First-principles data

We ran DD-r2SCANH with spin-orbit coupling on BiCdS2Br (#12) and found that its computed electronic band gap is 2.40 eV.
When Na4HgF4 (I4/mmm) is calculated with r2SCAN+rVV10, the ρ is 4.70 g/cc, the cohesive energy is 3.56 eV per atom and the Fermi-level density of states is 0.034 per eV per atom.
When A-type Nd2O3 is calculated with r²SCAN, the ρ is 7.23 g/cc. When it is measured, the density is 7.24 g/cm³ (293 K).
We ran r2SCAN+U+rVV10 on CoO(OH) (#36) and found that its ρ is 4.88 g/cc. Measurements on CoO(OH) (NaHF2 type, R-3m) find a density of 4.92 g/cm³ (X-ray density, X-ray powder diffraction).
When CsLiZnTe2 (I-4m2) is calculated with HSEsol, the formation energy from the elements is -1.02 eV per atom.
We ran PBEsol on BaCaMnH7 (#113) and found that its formation energy from the elements is -0.45 eV per atom.
We ran PBE on NaIn2CrF6 (#225) and found that its shear elastic modulus is 11.5 GPa and its E is 32 GPa.
When Y2NiFeO6 (#14) is calculated with a study of an altermagnet's splitting in HSE06 (with r2SCAN's k-mesh correction) (remark: from a coarse k-mesh), the average altermagnetic spin splitting (HSE06) is 0.069 eV.
We ran r2SCAN linear response on Rb2NiPdF6 (P4/mmm) and found that its width of the magnon spectrum calculated by linear response is 266 meV, its Weiss constant θ from linear-response Jij is -668 K and its spin-wave velocity vsw from linear-response theory is 75.3 km s⁻¹.
When MnCo3N (#221) is calculated with PBE, the maximum local moment m_max is 3.68 μB, the magnetization is 1.73 T, the Fermi-level spin polarization magnitude is 3 % and the energy change from FM to the most stable non-FM ordering is 85 meV per magnetic atom.
When CaPbF6 (#225) is calculated with G0W0 from r2SCAN (with r2SCAN's spin-orbit coupling added), the computed lowest direct energy gap at the G0W0 level including spin–orbit interaction is 8.47 eV and the computed G0W0+SOC direct–fundamental gap difference is 0.00 eV.
We ran r²SCAN on Lu4OsAu3 (Im-3m) (no spin) and found that its formation energy from the elements is -0.73 eV per atom.
When GdRhIn (#189) is calculated with r²SCAN, the volume per atom is 21.4 Å^3/atom. Experimentally, GdRhIn (P-62m) has a volume of 21.29 Å³/atom (diffraction).
We ran PBE on Zr5Sb3 (#193) and found that its volume per atom is 22.6 Å^3/atom.
When LaC9 (P6/mmm) is calculated with r²SCAN, the formation energy from the elements is -0.06 eV per atom.
When AgPaF6 (#166) is calculated with r²SCAN, the electronic contribution to the dielectric constant from r2SCAN is 2.55.
We ran PBEsol on BaGa2Ge4 (#12) and found that its volume per atom is 24.4 Å^3/atom.
We ran r²SCAN on Sc5As3P (P4/nmm) (remark: the magnetic order is undecided) and found that its net magnetic moment μ is 0.05 μ_B/atom.
When NaPtBi (#129) is calculated with r²SCAN, the ρ is 9.33 g/cc, the cohesive energy is 3.31 eV per atom and the Fermi-level density of states is 0.60 per eV per atom.
We ran r²SCAN on LiEuGaS3 (#12) (remark: the magnetic order is undecided) and found that its maximum local moment m_max is 6.87 μB, its magnetization is 0.49 T and its energy change from FM to the most stable non-FM ordering is 0.0 meV per magnetic atom.
We ran r²SCAN on BaMnRuAs2 (#129) and found that its volume per atom is 22.4 Å^3/atom.
We ran r²SCAN on La2Co4Ge3Sb (Amm2) and found that its computed electronic band gap is 0.00 eV.
We ran r²SCAN on CrSiP2N6 (#8) and found that its volume per atom is 8.9 Å^3/atom.
When GdPd6Bi (#225) is calculated with r²SCAN (remark: the magnetic order is undecided), the maximum local moment m_max is 7.02 μB, the magnetization is 0.60 T, the Fermi-level spin polarization magnitude is 8 % and the energy change from FM to the most stable non-FM ordering is 1 meV per magnetic atom.